Calculated properties

compound	symmetry	case	theory	remark	result	measured
Y$_3$SiN	Pm$\bar{3}$m, no. 221	-	PBEsol	doubtful: two programs disagree under PBEsol	density of states within about 0.2 eV of the Fermi energy 0.545 states/eV per atom	-
WCu8	I4/mmm	on the lattice of WNi8	r2SCAN	-	mean distance to the closest neighbouring atom 2.446 Å; average Cu-site bond length (12 nearest neighbors) 2.488 Å	-
CuSO$_4$	I$\bar{4}$, no. 82	-	AM05	doubtful: the cells may be in different spin or electronic states, so their differences needn't come from the stated change	net magnetic moment μ 0.16 μB per atom	-
CoNiSi$_4$	Pmmn, no. 59	+3% isotropic strain within the (100) plane	PBEsol	-	mean atomic volume 13.1 A^3/atom	-
CdGa$_4$As$_4$Se	R3m, no. 160	+2% [11$\bar{2}$0] uniaxial strain	PBEsol	-	mean atomic volume 23.9 A^3/atom	-
Cd4OS3	Pmn21	-1.5% uniaxial strain along [100]	HSE06	-	calculated energy band gap 1.74 eV	-
L12 MnPt$_3$	-	up-up-down-down antiferromagnetic order	PBEsol	-	net magnetic moment μ 0.00 μB per atom	MnPt3 (Cu3Au type, Pm-3m): saturation moment per atom = 1.01 μB (0 K, ordered state)
HfSnPtSe6	P3m1	on the lattice of HfSnPtS6	r2SCAN	-	density of states within about 0.2 eV of the Fermi energy 0.075 states/eV per atom	-
MgCu$_2$TiO$_4$	I$\bar{4}$, no. 82	-	HSE06	-	density 4.511 g/cm³; mean distance to the closest neighbouring atom 1.910 Å; lattice parameter a 4.602 Å; c-axis length 9.151 Å; average O-site bond length (4 nearest neighbors) 1.995 Å	-
Lu$_3$ScGe$_4$	Cm, no. 8	-	HSE06	-	calculated energy band gap 0.00 eV	-
InGa$_4$P$_2$As$_3$	Imm2, no. 44	-	GFN1-xTB (tight binding)	-	mean atomic volume 23.6 A^3/atom	-
Co$_2$Rh$_2$NiAg	Amm2, no. 38	-	PBEsol+DMFT	-	calculated energy band gap 0.00 eV	-
Lu$_5$TiZn$_6$	Immm, no. 71	using the Y$_5$TiZn$_6$ cell parameters	PBEsol	-	aggregate compressional wave velocity V$_P$ 3.451 km/s; polycrystalline transverse sound velocity 1.968 km/s; θ$_D$ from the mean sound velocity 238.1 K	-
AuPbSb	F$\bar{4}$3m, no. 216	-	MS2	-	mean atomic volume 26.4 A^3/atom	-
Rh$_2$Pt$_4$In$_7$Sn	Pm, no. 6	+0.8% [100] uniaxial strain	PET-MAD-S 1.6 (machine-learned potential)	-	strain-induced change in total energy 0.255 meV per atom; σ (uniaxial, tension positive) 0.473 GPa	-
Na$_3$ScCl$_6$	R3, no. 146	-	SCAN	doubtful: it includes the strain energy of another functional's geometry	ΔH$_f$ -2.24 eV per atom	-
Nb2Cr3Fe	R-3m	-	MACE-MPA-0 (machine-learned potential)	-	ΔH$_f$ -0.05 eV per atom	-
scrutinyite-type SnO$_2$	-	-	SCAN+rVV10	-	calculated energy band gap 1.91 eV	SnO2 (Pbcn): band gap = 3.74 eV (film, optical transmission)
ZnO$_2$	I4$_1$/amd, no. 141	-	LDA	doubtful: it includes the strain energy of another functional's geometry	ΔE relative to Pa$\bar{3}$ 571.4 meV per atom	-
cubic perovskite RbCaF$_3$	-	-	r2SCAN	-	density 3.418 g/cm³; mean distance to the closest neighbouring atom 2.414 Å; lattice parameter a 4.459 Å; average Ca-site bond length (6 nearest neighbors) 2.230 Å	density = 3.429 g/cm³ (cubic perovskite, 298 K, X-ray density), a = 4.452 Å
ErCu2As2	P-3m1, no. 164	-	PBEsol	-	ΔH$_f$ -0.60 eV per atom	-
Sr2NiWO6	I4/m	-1% uniaxial strain along [001]	r2SCAN	-	mean atomic volume 12.2 A^3/atom	unstrained Sr2NiWO6 (I4/m): volume = 12.22 Å³/atom (diffraction)
Zn2HgS2Te	I-4m2	-	GLLB-SC	-	direction-averaged hole mass m$_h$ (harmonic mean) 0.210 mₑ	-
MnTiSb$_2$	P$\bar{3}$m1, no. 164	-	PET-OMat-S (machine-learned potential)	-	ΔH$_f$ -0.24 eV per atom	-